According to MACE-MPA-0 (machine-learned potential), triclinic TlTeS in P1, triclinic has a volume of 33.3 Å3/atom.

At the GGA-PBEsol level, Ti3WPt2 in P4/mmm shows a computed band-gap energy of 0.00 eV.

According to r²SCAN, rhombohedral SrCaBi₂O₆ in R3, rhombohedral ((101̄0) biaxial strain, ε = -1.5%) has a lowest optical phonon frequency at Γ (imaginary shown as negative) of 86.10 cm⁻¹, a mean clamped-ion dielectric constant of 4.585 and a polarization-averaged long-wavelength refractive index of 2.141.

According to r²SCAN, hexagonal Fe₃Sn ((0001) biaxial strain, ε = -1.2%) has a volume of 13.9 Å3/atom. In experiments on unstrained Fe3Sn (P63/mmc), the volume is 13.98 Å³/atom (diffraction).

According to HSE, orthorhombic MoW₂Co in Ama2, orthorhombic has a density of states within about 0.4 eV of the Fermi energy of 0.507 states/eV per atom, a spin polarisation of the electronic states near the Fermi level of -5.18 %, a highest spin magnetic moment among all atomic sites of 2.186 Bohr magnetons and a formation energy referenced to the Pm3̄n phases of Mo₃Co and W₃Co of -6.38 meV per atom.

At the GGA-PBEsol level, tetragonal Cs₂Na₂Mg₄SbAs₃ in I4mm, tetragonal shows a volume of 29.8 Å3/atom.

At the GGA-PBEsol level, monoclinic GaAl₂AsP₂ in Cm, monoclinic shows an enthalpy of formation of -0.47 eV/atom.

According to HSE, orthorhombic Al₃BP₃As in Pmm2, orthorhombic (+1% (001) biaxial strain, out-of-plane dimension fixed) has a computed band-gap energy of 1.53 eV.

At the LDA level, antiperovskite Mg3NAs in Pm-3m shows a computed band-gap energy of 1.52 eV.

At the PET-MAD-S 1.6 (machine-learned potential) level, hexagonal ScZrN in P6̄m2, hexagonal ((112̄0) biaxial strain, ε = +1.5%) shows a lowest optical phonon frequency at Γ (imaginary shown as negative) of 57.74 cm⁻¹.

According to HSE, trigonal ordered Cd₀.₆₂₅Hg₀.₃₇₅S in P3m1, trigonal ((0001) biaxial strain, ε = -1%) has a computed band-gap energy of 1.22 eV.

At the PET-MAD-S 1.6 (machine-learned potential) level, trigonal TlGeGaF₆ in P3, trigonal shows a volume of 17.1 Å3/atom.

At the MS0 level, orthorhombic Ti₄Bi₂Sb₅As in Amm2, orthorhombic ((010) biaxial strain, ε = -1.2%) shows a density of states within about 0.4 eV of the Fermi energy of 0.417 states/eV per atom.

At the MACE-MPA-0 (machine-learned potential) level, NbRh4Al5 in P4/mmm shows a bulk modulus K of 189 GPa.

According to r2SCAN+D3(BJ), tetragonal LuZrTi₂P₂ in I4mm, tetragonal ((001) biaxial strain, ε = -0.75%) has a density of states within about 0.2 eV of the Fermi energy of 0.644 states/eV per atom, a strain energy per atom of 1.828 meV per atom and a mean in-plane stress σ_∥ (positive = tensile) of -2.338 GPa.

At the GGA-PBEsol level, tetragonal K₄TlF₅ in I4, tetragonal shows a conduction-band effective mass of 1.04 m_e.

At the HSE level, monoclinic SrAl₄S₇ in C2/c, monoclinic shows a highest Gamma-point phonon wavenumber of the calculated cell of 528.5 cm⁻¹.

According to RPA@r2SCAN, tetragonal HfIr in P4/mmm, tetragonal has an enthalpy of formation of -0.91 eV/atom. In the lab, HfIr (phase not stated) shows a formation enthalpy of -196.1 kJ/mol, or -1.016 eV/atom (crystal structure not reported).

According to r²SCAN, Pt4Si3Ge in Pm (-1% uniaxial strain along [001]) has a unit-cell parameter a of 5.678 Å, a unit-cell parameter b of 3.642 Å, a lattice constant c of 5.948 Å, a crystal density of 12.65 g/cm^3, an average nearest-neighbor distance of 2.423 Å and a d_min(Pt–first shell) of 2.399 Å.

At the GGA-PBEsol level, trigonal ZrWAlC in P3̄m1, trigonal shows a density of states within about 0.2 eV of the Fermi energy of 0.365 states/eV per atom, a shear modulus (VRH average) of 111.0 GPa, a VRH-averaged elastic modulus E of 273.5 GPa, a second-order elastic constant C11 of 300.8 GPa, a second-order elastic constant C12 of 84.99 GPa and a second-order elastic constant C13 of 119.5 GPa.

At the r²SCAN level, rhombohedral SbGa₄PAs₄ in R3m, rhombohedral (P = 2 GPa) shows a unit-cell parameter a of 3.928 Å, a lattice constant c of 52.68 Å, a crystal density of 5.177 g/cm^3, an average nearest-neighbor distance of 2.437 Å and an average Sb-site bond length (4 nearest neighbors) of 2.813 Å.

At the LDA level, monoclinic Rb₂YSbTe₄ in P2/m, monoclinic shows a computed E_g^dir of 1.224 eV.

According to HSE, Ra2Be4As3P in Amm2 has an average nearest-neighbor distance around As (CN = 4) of 2.342 Å.

At the r²SCAN level, orthorhombic NbMo₂Si₆ in C222, orthorhombic ((001) biaxial strain, ε = -1%) shows a maximum distance from Nb to its first-shell neighbors of 2.692 Å and an out-of-plane strain ε_⊥ for the (001) orientation of 0.455 %.